1. Ga2Ge2Te5 in No. 164, fixed Sc2Ge2Te5 cell: PBEsol D(E) averaged from about 0.2 eV below to about 0.2 eV above EF 0.438 states/eV per atom
2. RuCo2NiSi8 in Pmmm, +1.5% biaxial strain in the (001) plane: PBEsol D(E) averaged from about 0.4 eV below to about 0.4 eV above EF 0.358 states/eV per atom, mean biaxial stress (tension positive) 3.230 GPa
3. Mg3Au in No. 194, under biaxial strain of -1.6% in the (0001) plane: EAM (force field) E(ε) − E(0) 4.648 meV atom⁻¹, mean biaxial stress (tension positive) -2.122 GPa
4. ZnGeN2 in No. 160: PBE volume 12.0 Å^3/atom [observed: ZnGeN2 (Pna21): volume = 11.40 Å³/atom (diffraction)]
5. Cu2NiPbS4 in No. 82: PBEsol D(E) averaged from about 0.2 eV below to about 0.2 eV above EF 0.681 states/eV per atom, Hill shear modulus 14.99 GPa, Young's modulus (Voigt–Reuss–Hill average) 42.25 GPa, second-order elastic constant C11 95.78 GPa, second-order elastic constant C12 70.30 GPa, second-order elastic constant C13 72.18 GPa
6. YScAlN3 in No. 156, under biaxial strain of -1.6% in the (10-10) plane: PET-MAD-S 1.6 (machine-learned potential) volume 11.1 Å^3/atom
7. In2BAlN4 in No. 82, under biaxial strain of -2% in the (001) plane: r2SCAN volume 11.0 Å^3/atom
8. AlB12C2 in No. 166: optB86b-vdW (remark: doubtful: it includes the strain energy of another functional's geometry) E_form -0.05 eV per atom
9. SnZnO2 in No. 99, at 2 GPa: PBE+D3(BJ) volume 14.8 Å^3/atom
10. ordered Sn0.25Si0.75O2 in No. 71, under biaxial strain of -3% in the (010) plane: PBEsol static dielectric constant 11.9
11. TiNbCoAl3 in No. 38: PBEsol total magnetic moment per atom 0.12 μB per atom
12. LuLaTe6 in Amm2, -2.4% uniaxial strain along [100]: PBE+D3(BJ) largest Lu–ligand distance in the first coordination shell 3.283 Å, strain averaged over the two transverse directions 0.892 %